DFT results

Ni1 Rh1 Ta2 (Pmm2, #25), (1+1) SL | DFT-r2SCAN | mean separation ⟨d⟩ between nickel and its 12 closest neighbors: 2.764 Å
Ca2 In1 Ir1 Pd1 (Pmmm, #47), (1+1) SL | DFT-r2SCAN | crystal density: 7.258 g/cm3 | average nearest-neighbor distance ⟨dNN⟩: 2.806 Å | unit-cell edge length a: 4.360 Å | b-axis lattice constant: 5.879 Å | unit-cell parameter c: 8.812 Å | mean separation ⟨d⟩ between iridium and its 3 closest neighbors: 2.671 Å
hcp Al (P63/mmc, #194) | DFT-PBEsol | C33: 123.5 GPa | C44: 14.77 GPa | Poisson's ratio (Voigt–Reuss–Hill average): 0.366 | vL (polycrystal): 6.332 km s⁻¹ | speed of sound (shear waves, polycrystal): 2.908 km s⁻¹ | Debye temperature derived from elastic moduli: 384.7 K; vs observed: Al (Fm-3m): longitudinal speed of sound = 6350 m/s, or 6.35 km/s (ultrasonic), transverse speed of sound = 3.04 km/s (298 K); Al (fcc, Fm-3m): Debye temperature = 390 K (calorimetric); Al (phase not stated): Poisson's ratio = 0.34 (polycrystal, 73 K, annealed)
Br1 Ge1 I1 (P3m1, #156), (3+3) SL | rev-vdW-DF2 | computed VBM–CBM gap: 1.38 eV
Au2 Sc1 Ti1 (P2/m, #10), (2+2) SL | DFT-PBEsol | formation energy per atom: -0.61 eV atom⁻¹
Cu3 Sn1 (I4/mmm, #139) | DFT-r2SCAN | volume per atom: 14.0 Å^3/atom; vs observed: Cu3 Sn1 (Cmcm): volume = 14.27 Å³/atom (293 K, diffraction)
Ir2TeSeF2 (P3m1), 2 + 2 superlattice | r2SCAN+D3(BJ) | formation energy per atom: -0.78 eV atom⁻¹
MnCo3Al4 (P4/mmm) | PET-OMat-S (machine-learned potential) | Voigt–Reuss–Hill shear modulus: 92.92 GPa | modulus of elasticity (Hill average): 234.0 GPa | C11: 274.7 GPa | C12: 110.0 GPa | C13: 130.5 GPa | C33: 185.5 GPa
Mg3 Pt1 (Pm-3m, #221) | DFT-PBEsol (remark: doubtful: two programs disagree under PBEsol) | index of refraction at 193 nm: 0.774
B1 Ru1 Y2 Zn1 (P4/mmm, #123) | HISS | computed VBM–CBM gap: 0.00 eV
Hf4Cr2ZnCd (Pmmm), 1 + 1 superlattice | DFT-r2SCAN | volume per atom: 18.0 Å^3/atom
Pt2Mo-type VNi2 (Immm, #71) | RPA@r2SCAN | formation energy per atom: -0.22 eV atom⁻¹
Ir2 Si1 (Pnma, #62) | MS1 | electronic density of states near the Fermi level (within about 0.4 eV): 0.472 states/eV per atom
Cr10SnGe (Cmmm), 1 + 1 superlattice | DFT-PBEsol | formation energy per atom: 0.07 eV atom⁻¹
Bi2 Hg1 Na2 Sr2 Zn1 (P-4m2, #115), (1+1) SL | PET-MAD-S 1.6 (machine-learned potential) | formation energy per atom: -0.57 eV atom⁻¹
Cd2 S1 Se1 Te2 Zn2 (P-4, #81), (2+2) SL | DFT-PBEsol | harmonic mean of the directional hole effective masses: 0.224 m0
Al1 Ga1 Mg1 Se4 (P2, #3), (2+2) SL | DFT-HSE06 | mean separation ⟨d⟩ between aluminum and its 4 closest neighbors: 2.408 Å | mean separation ⟨d⟩ between gallium and its 4 closest neighbors: 2.432 Å
Ge1 Hf1 O3 (R3m, #160) | DFT-HSE06 | formation energy per atom: -2.61 eV atom⁻¹
AgPtCu2 (P2/c), 2 + 2 superlattice | PET-OMat-S (machine-learned potential) | Voigt–Reuss–Hill shear modulus: 46.92 GPa | modulus of elasticity (Hill average): 127.0 GPa | Poisson's ratio (Voigt–Reuss–Hill average): 0.353 | vL (polycrystal): 4.093 km s⁻¹ | speed of sound (shear waves, polycrystal): 1.949 km s⁻¹ | Debye temperature derived from elastic moduli: 268.0 K
Au1 Fe1 Ga2 (Pmma, #51) | DFT-r2SCAN (remark: doubtful) | formation energy per atom: -0.04 eV atom⁻¹
Ge1 Ni1 Pd1 (P4/nmm, #129) | PET-OMat-S (machine-learned potential) | volume per atom: 13.8 Å^3/atom
SrPtSnSiGe (P4mm), 1 + 1 superlattice | PET-OMAD-S (machine-learned potential) | volume per atom: 21.2 Å^3/atom
La6 Lu1 O2 Y1 (Pmma, #51), (2+2) SL | r2SCAN+D3(BJ)-ATM | formation energy per atom: -1.25 eV atom⁻¹
Mg2 N1 Sc1 (R-3m, #166) | DFT-r2SCAN | volume per atom: 17.6 Å^3/atom
Cl1 I2 Zr1 (Ama2, #40) | r2SCAN+D3(BJ) | volume per atom: 35.7 Å^3/atom
In3 Ni4 Sn3 (P2/c, #13), (2+2) SL | DFT-r2SCAN | mean separation ⟨d⟩ between indium and its 6 closest neighbors: 2.757 Å | mean separation ⟨d⟩ between tin and its 6 closest neighbors: 2.709 Å
ordered Si0.5Ge0.5S2 (I-4, #82), (1+1) SL | optB88-vdW (remark: doubtful: it relaxed to a cell whose proportions differ from the given one's by over 8%) | formation energy per atom: -0.64 eV atom⁻¹
Ag2 Bi1 Sb1 (Pma2, #28), (2+2) SL | DFT-r2SCAN | electronic density of states near the Fermi level (within about 0.4 eV): 0.382 states/eV per atom
Ni2TeSe3S3 (P-31m), 2 + 2 superlattice | DFT-r2SCAN | electronic density of states near the Fermi level (within about 0.4 eV): 0.571 states/eV per atom
chalcopyrite ZnSnAs2 (I-42d) | DFT-HSE06 | CBM effective mass: 0.04 m0
ordered Mo0.5W0.5B2 (R3m, #160), (1+1) SL | DFT (LDA) | computed VBM–CBM gap: 0.00 eV
Li2Cd2Ag (P4/m), 1 + 1 superlattice | PET-MAD-S 1.6 (machine-learned potential) | volume per atom: 17.7 Å^3/atom